crystal, symmetry, method, remark, result, measured
F12 Hg7, P4/mmm, r2SCAN, -, heat of formation -1.54 eV per atom, -
ScBeAl, R-3m, PBE, -, heat of formation -0.27 eV per atom, -
Cl2 Eu1 F2 Sr1, P4/nmm, r2SCAN, -, V/N 19.6 A^3/atom, -
MgSiO3 post-perovskite, Cmcm, HSE06, -, V/N 8.1 A^3/atom, MgSiO3 (Pbca): volume = 10.41 Å³/atom (diffraction)
La2NbSiN5, Ima2, G0W0 with the Wannier-Mott model (from r2SCAN), -, lowest direct excitonic transition energy from G₀W₀ and the Bethe–Salpeter equation 1.93 eV, -
YSn, I41/amd, r2SCAN, -, magnetization M 0.00 Bohr magnetons per atom, -
Pd7Cd4As6, Im-3m, r2SCAN, -, magnetization M 0.00 Bohr magnetons per atom, -
As2 Ga4 Rb1, I4/mmm, "the learned potential PET-MAD, at its own relaxed structure and not DFT's", -, MLIP-relaxed volume 25.47 A^3/atom; MLIP formation energy (MLIP-relaxed structures) -0.304 eV per atom; energy relative to competing phases from a machine-learning potential at its own optimized geometries 82 meV per atom, -
Gd1 Ru3 Si2, P6/mmm, r2SCAN, -, shear modulus 89 GPa; E 231 GPa, -
Ca2 O8 Pt3, R-3m, r2SCAN+rVV10, -, heat of formation -1.57 eV per atom, -
B3 Bi1 O6, C2, HSE06, -, "calculated smallest direct band-gap energy Eg,dir 5.83 eV", -
Ba4N2Te, P2/m, r2SCAN, -, heat of formation -0.97 eV per atom, -
K2 Se6 Ti3, P-31m, PBE, -, heat of formation -1.22 eV per atom, -
Ce1 Fe2 Si2, I4/mmm, r2SCAN, -, V/N 16.4 A^3/atom, -
SrLaTi2O6, I-42m, r2SCAN, the magnetic order is undecided, magnetization M 0.03 Bohr magnetons per atom, -
F2 O1 Th1, P-3c1, r2SCAN, -, heat of formation -4.35 eV per atom, F2 O1 Th1 (phase not stated): formation enthalpy = -1665.2 kJ/mol (298 K)
Ca1 N4 Na1, I41/amd, r2SCAN+rVV10, -, heat of formation -0.41 eV per atom, -
RaAg4Sn2Sb2, I4/mmm, r2SCAN+rVV10, -, magnetization M 0.00 Bohr magnetons per atom, -
LiOH·H2O, C2/m, HSE06+D3, -, V/N 7.3 A^3/atom, volume = 7.59 Å³/atom (diffraction)
Ba2 O3, P4/mmm, evGW0, -, calculated band gap 3.22 eV, -
Au1 Cs3 Se2, R-3c, HSE06, -, V/N 45.3 A^3/atom, -
As1 At3 Cd3, P3m1, r2SCAN+rVV10, -, calculated band gap 0.00 eV, -
Cu1 F6 K2 Ni1, I4/mmm, r2SCAN+U, -, heat of formation -2.53 eV per atom, -
BaCaTc2O6, Pmn21, r2SCAN, -, magnetization M 0.00 Bohr magnetons per atom, -
Mn2FeGe, P4/mmm, r2SCAN, -, magnetization M 0.00 Bohr magnetons per atom, -
HCl phase III, -, rev-vdW-DF2, -, "calculated smallest direct band-gap energy Eg,dir 5.62 eV", -
Ga1 Mn3 Rh3 Si2, P-62m, PBE, -, V/N 14.3 A^3/atom, -
SrGe2Br6, R3, rev-vdW-DF2, -, magnetization M 0.00 Bohr magnetons per atom, -
Mg1 O3 Se1, R-3, vdW-DF3-opt2, -, heat of formation -1.76 eV per atom, "Mg1 O3 Se1 (phase not stated): formation enthalpy = -900.34 kJ/mol (298.15 K, solution calorimetry)"
K2PdSe2, Immm, r2SCAN, -, magnetization M 0.00 Bohr magnetons per atom, -
CsSn2IrS6, C2/m, PBE, -, magnetization M 0.00 Bohr magnetons per atom, -
Ce3 Co5 Ni1, Imma, PBE, -, V/N 14.8 A^3/atom, -